Cd2SnSiP4 [I-42m]
functional: HSE06
calculated direct band gap: 0.982 eV

SrCuAs [P63/mmc]
functional: HISS
calculated direct band gap: 1.299 eV

BeZnSn2As4 [I-42m]
functional: ωB97X
calculated direct band gap: 4.872 eV

cubic MgRbCl₃
functional: TPSS
calculated direct band gap: 4.868 eV

GaAlInB2N5 [Cm], -0.8% biaxial strain in the (001) plane
functional: HSE06
calculated direct band gap: 3.269 eV

SrScAgS₃ [Cmcm]
functional: HSE06
calculated direct band gap: 2.499 eV
mh* (harmonic average over directions): 0.585 m_e
Voigt–Reuss–Hill shear modulus: 25.62 GPa
modulus of elasticity (Hill average): 67.08 GPa
isotropic Poisson ratio (VRH): 0.309
isotropic aggregate VP: 4.623 km s⁻¹

ordered Ga₀.₇₅Al₀.₂₅Sb [P4̄m2]
functional: r²SCAN+D4
calculated direct band gap: 0.742 eV

GaAl₂N₂P [Cm], (100) biaxial strain, ε∥ = +2.4%, ε⊥ = 0
functional: LAK
calculated direct band gap: 1.206 eV

wolframite-type scandium tantalate, (010) in-plane biaxial strain of +0.75%
functional: LDA
calculated direct band gap: 3.971 eV

Ag₂LiSbTe₄ [I4̄2m]
functional: r2SCAN
calculated direct band gap: 0.247 eV

Cs₂AuAs [Cmcm], (001) in-plane biaxial strain of -0.75%
functional: PBEsol
calculated direct band gap: 0.864 eV

BaSnS₃ [R3̄c]
functional: r²SCANh
calculated direct band gap: 0.955 eV

rutile MgF2 [P42/mnm], +1.5% shear strain between [001] and [110]
functional: HSE06@PBE
calculated direct band gap: 9.341 eV
experimental value: unstrained MgF2 (P42/mnm): band gap = 12.4 eV (reflectance)

anti-Ruddlesden–Popper Ca4As2O [I4/mmm], on the lattice of Ca4P2O
functional: HSE06
calculated direct band gap: 2.215 eV

ordered Sn₀.₅Ge₀.₂₅Si₀.₂₅ [C2]
functional: HISS
remark: doubtful
calculated direct band gap: 1.035 eV

LiAlS2 [P-4m2]
functional: r²SCANh
calculated direct band gap: 4.450 eV

In2GaF5 [I4mm], -1% uniaxial strain along [110]
functional: DD-RSH-CAM
calculated direct band gap: 4.743 eV

GaAlB₂Sb₄ [Pmm2], (001) in-plane biaxial strain of +1%
functional: PBE0+SOC
calculated direct band gap: 0.968 eV
E_strain: 1.995 meV/atom
⟨σ∥⟩ (tension positive): 1.362 GPa

Ba₂CdF₆ [Immm]
functional: HSE06
calculated direct band gap: 6.869 eV

Y₂ScInN₄ [Cmmm], -2% strain applied along the [010] axis
functional: r2SCAN
calculated direct band gap: 1.197 eV

RbLiCdO2 [C2/m], +1% biaxial strain in the (001) plane
functional: r²SCANh
calculated direct band gap: 2.473 eV

Ba₄Sn₂SeS₇ [P1]
functional: RS-DDH
remark: doubtful: the cells may differ in a second way, such as a distortion that only some of them made, so their differences needn't come from the stated change
calculated direct band gap: 3.624 eV

Sr2AgAs [R-3m], on the lattice of Sr2AgP
functional: PBEsol+D3(BJ)
remark: doubtful: the gap is so narrow that the bands may be crossed or inverted
calculated direct band gap: 0.232 eV

Al₂BP₃ [P3m1], (0001) in-plane biaxial strain of -0.5%
functional: rSCAN
calculated direct band gap: 1.579 eV

ordered ZnSe₀.₂Te₀.₈ [I4̄m2]
functional: HSE06
calculated direct band gap: 2.090 eV

Rb2PoBr6 [I4/m]
functional: r²SCAN0+SOC
calculated direct band gap: 3.587 eV

HfZrO4 [Cmmm], at 9 GPa
functional: revM06
calculated direct band gap: 7.553 eV

BaMgPF [P4/nmm]
functional: HSE06
calculated direct band gap: 2.469 eV

RbZnAs [P6̄m2]
functional: HSE06
calculated direct band gap: 1.087 eV

KHS (potassium bisulfide) [P2₁/m], (001) in-plane biaxial strain of -1.2%
functional: HSE06
calculated direct band gap: 4.448 eV

BaMgGeSe₄ [P4/nbm]
functional: HSE06
calculated direct band gap: 2.755 eV

LiGaC [F-43m]
functional: PBEsol+D3(BJ)
calculated direct band gap: 1.939 eV